Calculated properties

- ordered HfSnS1.5Se2.5 [P3m1, no. 156], Bi atom occupying a Se lattice site (site 3 of 5), 1/15 substitution: DFT (r2SCAN) (remark: doubtful: the moment doesn't fit the electron count, so bands are partly filled on this k-mesh) net spin moment of the cell 0.750 μB, largest spin moment on one atom 0.293 μB
- Ag1 C1 N1 O1 [P21/m, no. 11], Cr atom occupying an Ag lattice site, 1/8 substitution: DFT (r2SCAN) (remark: doubtful: it includes the strain energy of another functional's geometry) substitution energy -0.17 eV
- Cr1 Se6 Ta2 [C2/m, no. 12], freestanding sheet, 2L: hybrid DFT (HSE06) work function 4.95 eV
- Hf2 S6 Ti1 [P-31m, no. 162], freestanding sheet, 2L: hybrid DFT (HSE06) ionization energy 6.73 eV
- W2MoSe2Te4 [P-6m2], neutral Se-on-Te antisite (site 1 of 2), 36-atom cell: hybrid DFT (HSE06) theoretical widest gap near the Fermi level 0.421 eV, theoretical gap between filled and empty levels 0.421 eV
- As2 La1 Zn2 [P-3m1, no. 164], (10-11) face, 9.7 Å thick film: hybrid DFT (HSE06) (remark: doubtful: it includes the strain energy of another functional's geometry) surface energy 0.49 J/m2
- Hf3Ti2C2N3 [R-3m], neutral Ti-on-Hf antisite (next to 6 C), 40-atom cell, from the pure elements: DFT-PBEsol defect formation energy 0.17 eV
- Co4Ag4CuRu3 [Cm]: DFT (r2SCAN) volume 14.1 Å³/atom
- Ba2 Bi1 O6 Sn1 [Fm-3m, no. 225], neutral vacant Sn site, 40-atom supercell, referenced to the pure elements: DFT (r2SCAN) defect formation energy 5.28 eV
- Ge15Si [Fmm2], Ga substituting for Ge (site 4 of 5), 1 in 30: PET-OMat-S+D3(BJ) (machine-learned potential) substitution energy 0.18 eV
- strontium zirconate (SrZrO3) [Imma, no. 74]: MACE-MPA-0 (machine-learned potential) energy of formation -3.40 eV/atom; vs experiment: SrZrO3 (orthorhombic perovskite, Pnma): formation enthalpy = -1768 kJ/mol (powder, 298.15 K, emf third-law analysis combined with binary oxide data)
- YRhPt [Imma], neutral Pt vacancy, 36-atom cell: r2SCAN+SOC density of states within about 0.4 eV of the Fermi level 0.698 states/eV per atom
- α-Sr2VO4, Al atom occupying a vanadium lattice site, 1/5 substitution: PBEsol+DMFT largest lasting moment of a d shell in the paramagnet 0.563 μB, largest instantaneous moment of a d shell 1.520 μB
- As1 Co1 Ni1 [F-43m, no. 216], (110) face, 9.5 Å thick film: PET-OMat-S (machine-learned potential) surface energy 1.36 J/m2
- Hg3 La2 Mg3 Pd6 Sr1 [F222, no. 22]: SevenNet-0 (machine-learned potential) volume 22.1 Å³/atom
- Pt1 Y3 [Pnma, no. 62], (001) face, 9.7 Å thick film: HISS work function 3.33 eV
- Co4 Ru1 Zr5 [P4/mmm, no. 123], (110) face, 4.5 Å thick film: DFT-PBEsol work function 3.80 eV
- Ba2Pt [R-3m], (11-20) surface, 9.0 Å film: r2SCAN+SOC surface energy 0.53 J/m2
- Ga1 In2 P3 [Pmm2, no. 25], neutral vacant In site (site 1 of 3), cell size N_atoms = 24: DFT (r2SCAN) (remark: doubtful: the moment doesn't fit the electron count, so bands are partly filled on this k-mesh) net spin moment of the cell 1.331 μB, largest spin moment on one atom 0.187 μB
- MgHfAl2 [P4/mmm], Cu substituting for Mg, 1 in 8: AM05 density of states within about 0.4 eV of the Fermi level 0.326 states/eV per atom
- Zn2Cu2Sn3SiP8 [C2]: DFT-PBEsol theoretical band gap 0.00 eV
- Co1 Ge1 Nb1 [P63mc, no. 186], (11-20) face, 4.0 Å thick film: DFT (LDA) (remark: doubtful: it includes the strain energy of another functional's geometry) surface energy 2.47 J/m2
- In7GaTe4Se4 [Pm], P substituting for Te (site 1 of 4), 1 in 8: HSE06+D3(BJ) theoretical widest gap near the Fermi level 0.406 eV, theoretical gap between filled and empty levels 0.000 eV
- W3Mo2S6Se4 [Cm], sheet, 2 layers: TASK theoretical smallest direct gap 1.833 eV
- Hf1 In1 Pd1 [P31m, no. 157], Pb atom occupying an In lattice site, 1/9 substitution: DFT (LDA) density of states within about 0.4 eV of the Fermi level 0.505 states/eV per atom
- Co1 Ir1 La1 [Imma, no. 74]: r2SCAN+rVV10 volume 17.2 Å³/atom
- KCO2H [Cmcm], (100) surface, 8.8 Å film: hybrid DFT (HSE06) surface energy 0.24 J/m2
- C1 Hf2 N2 V1 [P3m1, no. 156], (11-20) face, 6.3 Å thick film: PBEsol+DMFT largest lasting moment of a d shell in the paramagnet 0.309 μB, largest instantaneous moment of a d shell 1.802 μB, mass enhancement of the quasiparticles 1.188
- Bi2 Sb4 Se3 Te6 [P3m1, no. 156], neutral vacant Bi site (next to 3 Se and 3 Te), 45-atom supercell, referenced to the pure elements: PET-OMat-S+D3(BJ) (machine-learned potential) defect formation energy 1.85 eV
- Al1 La2 Pd6 [R-3m, no. 166], (0001) face, 5.8 Å thick film: HLE17 density of states within about 0.2 eV of the Fermi level 1.690 states/eV per atom
- Ni4 Pd1 [Immm, no. 71]: DFT-PBEsol theoretical band gap 0.00 eV
- C1 Ga1 V2 [P63/mmc, no. 194], Au atom occupying a Ga lattice site, 1/8 substitution: MACE-MPA-0 (machine-learned potential) substitution energy 0.53 eV